trigonal Se (P3221): theory against experiment

Young's modulus
- calculated, PET-OMat-S (machine-learned potential): 14.9 GPa
- calculated, DFT-r2SCAN: 19.65 GPa
- calculated, DFT-PBEsol: 48.4 GPa
- calculated, PET-MAD-S 1.6 (machine-learned potential): 11.22 GPa
- calculated, DFT-PBE: 15.67 GPa
- calculated, DFT (LDA): 64.13 GPa
- calculated, PBE+D3(BJ): 46.41 GPa
- calculated, PET-OMat-S+D3(BJ) (machine-learned potential): 37.41 GPa
- calculated, rev-vdW-DF2: 38.93 GPa
- calculated, PBEsol+D3(BJ): 72.13 GPa
- calculated, PBE+D3: 34.12 GPa
- calculated, r2SCAN+rVV10: 28.59 GPa
- calculated, AM05: 35.55 GPa
- calculated, r2SCAN+D3(BJ): 27.56 GPa
- lab: 23.4 GPa (hexagonal, isotropic average from single-crystal elastic constants, ultrasonics)
- lab: 24 GPa

Highest zone-center phonon (calculated without LO-TO splitting)
- calculated, AM05: 211.9 cm⁻¹
- calculated, DFT (LDA): 197.7 cm⁻¹
- calculated, PBEsol+D3(BJ): 194.4 cm⁻¹
- calculated, optB88-vdW: 196.4 cm⁻¹
- calculated, PET-OMat-S (machine-learned potential): 226.4 cm⁻¹
- calculated, DFT-r2SCAN: 245.4 cm⁻¹
- calculated, PET-MAD-S 1.6 (machine-learned potential): 234.5 cm⁻¹
- calculated, revPBE+D3(BJ): 202.7 cm⁻¹
- calculated, r2SCAN+rVV10: 230.3 cm⁻¹
- calculated, revPBE+D3: 211.4 cm⁻¹
- calculated, PBE+D3(BJ): 202.9 cm⁻¹
- calculated, PET-OMat-S+D3(BJ) (machine-learned potential): 207.5 cm⁻¹
- calculated, DFT-PBE: 227.7 cm⁻¹
- calculated, DFT-PBEsol: 201.2 cm⁻¹
- lab: 237 cm⁻¹ (trigonal selenium, single crystal, A1, Raman)

Volume
- calculated, PBEsol+D3: 22.91 Å³/atom
- calculated, PET-MAD-S 1.6 (machine-learned potential): 31.29 Å³/atom
- calculated, DFT-PBE: 29.86 Å³/atom
- calculated, r2SCAN+D3(BJ): 27 Å³/atom
- calculated, DFT-PBEsol: 24.04 Å³/atom
- calculated, rev-vdW-DF2: 25.23 Å³/atom
- calculated, vdW-DF: 29.67 Å³/atom
- calculated, HSE06+D3: 25.24 Å³/atom
- calculated, r2SCAN+D4: 27.52 Å³/atom
- calculated, PBE0: 33.05 Å³/atom
- calculated, r2SCAN+D3: 27.11 Å³/atom
- calculated, DFT (LDA): 23.07 Å³/atom
- calculated, DFT-HSE06: 33.16 Å³/atom
- calculated, DFT-r2SCAN: 29.07 Å³/atom
- lab: 27.10 Å³/atom (diffraction)

Shear modulus
- calculated, DFT (LDA): 26.16 GPa
- calculated, revPBE+D3(BJ): 24.66 GPa
- calculated, DFT-r2SCAN: 7.74 GPa
- calculated, PET-MAD-S 1.6 (machine-learned potential): 4.49 GPa
- calculated, r2SCAN+D3(BJ): 10.92 GPa
- calculated, DFT-PBEsol: 19.78 GPa
- calculated, r2SCAN+rVV10: 11.24 GPa
- calculated, PET-OMat-S (machine-learned potential): 6.24 GPa
- calculated, PBEsol+D3(BJ): 29.48 GPa
- calculated, PBE+D3(BJ): 19.02 GPa
- calculated, AM05: 14.83 GPa
- calculated, PBE+D3: 14.05 GPa
- calculated, DFT-PBE: 6.4 GPa
- calculated, rev-vdW-DF2: 15.8 GPa
- lab: 9.2 GPa (trigonal, isotropic value for single-crystal data)
- lab: 9 GPa
- lab: 6.6 GPa (trigonal gray, polycrystal)

C11
- calculated, rev-vdW-DF2: 30.26 GPa
- calculated, DFT-PBE: 7.58 GPa
- calculated, DFT-r2SCAN: 13.45 GPa
- calculated, PET-MAD-S 1.6 (machine-learned potential): 6.04 GPa
- calculated, DFT (LDA): 53.23 GPa
- calculated, DFT-PBEsol: 37.27 GPa
- calculated, r2SCAN+D3(BJ): 20.71 GPa
- calculated, PET-OMat-S (machine-learned potential): 7.94 GPa
- calculated, PET-OMat-S+D3(BJ) (machine-learned potential): 34.64 GPa
- calculated, PBE+D3: 23.9 GPa
- calculated, AM05: 24.79 GPa
- calculated, PBEsol+D3(BJ): 61.22 GPa
- calculated, PBE+D3(BJ): 38.73 GPa
- calculated, revPBE+D3(BJ): 48.73 GPa
- lab: 18.7 GPa (hexagonal, single crystal, 300 K)
- lab: 19.8 GPa (at room temperature, on a single crystal)
- lab: 18.6 GPa (trigonal, single crystal, 298 K)

C44
- calculated, r2SCAN+rVV10: 22.2 GPa
- calculated, PBEsol+D3(BJ): 55.83 GPa
- calculated, rev-vdW-DF2: 30.75 GPa
- calculated, DFT (LDA): 49.24 GPa
- calculated, PET-OMat-S+D3(BJ) (machine-learned potential): 30.15 GPa
- calculated, revPBE+D3(BJ): 48.24 GPa
- calculated, AM05: 28.78 GPa
- calculated, PBE+D3: 26.29 GPa
- calculated, r2SCAN+D3(BJ): 21.81 GPa
- calculated, DFT-r2SCAN: 14.21 GPa
- calculated, PET-MAD-S 1.6 (machine-learned potential): 7.17 GPa
- calculated, PET-OMat-S (machine-learned potential): 10.84 GPa
- calculated, DFT-PBE: 11.78 GPa
- calculated, DFT-PBEsol: 38.42 GPa
- lab: 18.3 GPa (single crystal)
- lab: 14.9 GPa (hexagonal, single crystal, 300 K)
- lab: 14.8 GPa (trigonal, single crystal, 298 K)